Calculated properties

crystal, symmetry, case, experiment, method, remark, bulk modulus [GPa]
In4GaAlAs6 (indium gallium aluminum arsenide), P3m1, -, -, DFT (LDA), -, 64
Ga3AlP3Sb, Pmm2, on the lattice of Ga3AlAs3Sb, -, PET-OMAD-S (machine-learned potential), -, 46
rock salt NbC, -, -, bulk modulus = 296 GPa, PBE+SOC, -, 302
In2AlAs3 (indium aluminum arsenide), P3m1, -, -, MACE-MPA-0 (machine-learned potential), -, 56
In2PAs, P3m1, -, -, DFT (r2SCAN), -, 63
In3PAs2, Imm2, -, -, GFN1-xTB (tight binding), -, 57
L12 YAl3, -, -, -, DFT (r2SCAN), -, 81
B2 AuZn, Pm-3m, -, "bulk modulus = 138.4 GPa (single crystal, from measured elastic constants)", DFT (PBEsol), -, 142
Ti6AlN7 (titanium aluminum nitride), C2/m, -, -, GFN1-xTB (tight binding), -, 223
In3GaN4, Pm-3m, -, -, DFT (r2SCAN), -, 195
Ta4NbC5 (tantalum niobium carbide), P-6m2, using the Ta4NbN5 cell parameters, -, DFT (r2SCAN), -, 381
Ir2Pt2GeSi3, Pm, -, -, PET-OMAD-S (machine-learned potential), -, 196
In2GaP2As, P3m1, -, -, DFT (PBEsol), -, 67
4H-Ge, P63/mmc, -, Ge (Fd-3m): bulk modulus = 76 GPa (isotropic aggregate from single-crystal elastic data), Tersoff (force field), -, 76
GeSiO4, C2221, -, -, MACE-MPA-0 (machine-learned potential), -, 17
zinc-blende BP, F-43m, -, "bulk modulus = 175 GPa (polycrystal, 298 K)", SevenNet-l3i5 (machine-learned potential), -, 138
PbGeSi2N4O2, P1, -, -, MACE-MPA-0 (machine-learned potential), -, 80
Al, Fm-3m, -, bulk modulus = 76 GPa (fcc), EAM (force field), -, 81
GaAl4As5 (gallium aluminum arsenide), I-4, -, -, GFN1-xTB (tight binding), -, 64
InGaAl2P4 (indium gallium aluminum phosphide), P-4m2, -, -, MACE-MPA-0+D3(BJ) (machine-learned potential), -, 90
GaSb (gallium antimonide), I4mm, P = 1.5 GPa, GaSb (F-43m) at ambient pressure: bulk modulus = 57.92 GPa, rVV10, -, 51
PdCoSe2 (palladium cobalt selenide), R-3m, -, -, PET-OMat-S (machine-learned potential), -, 85
Y2Sc2InN5 (yttrium scandium indium nitride), R3m, -, -, PET-OMAD-S (machine-learned potential), -, 178
TiSiC2, P63mc, -, -, PET-OMAD-S (machine-learned potential), -, 179
TaCrN2 (tantalum chromium nitride), Imm2, -, -, MACE-MPA-0 (machine-learned potential), -, 267
Sc3InN4 (scandium indium nitride), P4/mmm, -, -, PET-OMat-S (machine-learned potential), -, 183
wurtzite CdTe, P63mc, -, CdTe (F-43m): bulk modulus = 42.4 GPa, DFT (r2SCAN), -, 40
InGa2P3 (indium gallium phosphide), P63mc, using the InGa2As3 cell parameters, -, PET-OMat-S (machine-learned potential), -, 35
TiMoS4, P-6m2, -, -, GFN1-xTB (tight binding), doubtful: it relaxed to a cell whose proportions differ from the given one's by over 8%, 55
Ge7Sn, Pmn21, -, -, DFT (PBEsol), -, 63
CaNbO2S, P4/mmm, using the SrNbO2S cell parameters, -, DFT (PBE), -, 112
LiInS2, P3m1, -, -, DFT (LDA), -, 42